Computed values

According to HISS, C<sub>2</sub>InNb<sub>4</sub>Ni (P-6m2) has a calculated bandgap of 0.00 eV.
At the BEEF-vdW level, CuGa<sub>4</sub>Pt (P4/mmm) shows a density of states N(E) averaged over approximately E<sub>F</sub> ± 0.2 eV of 0.321 states/eV per atom.
At the r2SCAN+SOC level, neutral V<sub>Y</sub> (14-fold site) in GaRu<sub>4</sub>Y<sub>5</sub> (P4/mmm) (40-atom supercell) (remark: doubtful: a label or description may not fit the structure that was computed) shows a density of states N(E) averaged over approximately E<sub>F</sub> ± 0.4 eV of 0.678 states/eV per atom.
At the DFT (PBEsol) level, Y<sub>Sc</sub> (next to 5 Sb and 1 Te) in Sb<sub>3</sub>Sc<sub>4</sub>Te (Cmmm) (sublattice concentration 1/16) shows a substitution energy of -0.33 eV.
At the r2SCAN meta-GGA level, a (0001) film of MnPt2Ni9 (about 12 Å thick ({111} on the underlying cubic axes), with Pd for the outermost Ni) shows a magnetic moment of 0.86 Bohr magnetons per atom.
In the lab, B2CoNb (Pnma) shows a volume of 9.72 Å³/atom (diffraction). At the r2SCAN+rVV10 level, B<sub>2</sub>CoNb (Pnma) shows a cell volume per atom of 9.4 Å^3/atom.
At the DFT-LDA level, Pd substituting for Ir in La2IrGe3 (Fmmm) (1 in 4) (remark: doubtful: it includes the strain energy of another functional's geometry) shows a substitution energy of -0.44 eV.
According to PBEsol+SOC, S<sub>6</sub>Ti<sub>2</sub>W (P-31m) has a magnetic moment of 0.13 Bohr magnetons per atom.
At the r2SCAN meta-GGA level, BiFeO<sub>6</sub>Pb<sub>2</sub> (C2/m) (remark: not the ground state) shows a length of lattice vector a of 9.718 Å, a unit-cell parameter b of 5.680 Å, a unit cell dimension c of 5.954 Å, a D<sub>calc</sub> of 9.431 g/cm³, a ⟨d<sub>NN</sub>⟩ of 2.037 Å and a conventional unit cell angle β of 123.8 °.
At the MS1 level, the (100) surface plane of MoTi<sub>4</sub> (I4/m) (d<sub>slab</sub> = 10.7 Å) (remark: doubtful: it includes the strain energy of another functional's geometry) shows an E<sub>surf</sub> of 2.44 J/m2.
At the r2SCAN meta-GGA level, Pb<sub>Ga</sub> in GaMg<sub>2</sub>Rh (P6<sub>3</sub>/mmc) (sublattice concentration 1/8) shows a density of states N(E) averaged over approximately E<sub>F</sub> ± 0.4 eV of 0.501 states/eV per atom.
At the r2SCAN meta-GGA level, Br<sub>O</sub> (4-fold site) in BaO<sub>8</sub>P<sub>2</sub>Si (C2/m) (sublattice concentration 1/24) shows a total magnetic moment per cell of 1 μB and a highest spin moment of any atom of 0.197 μB.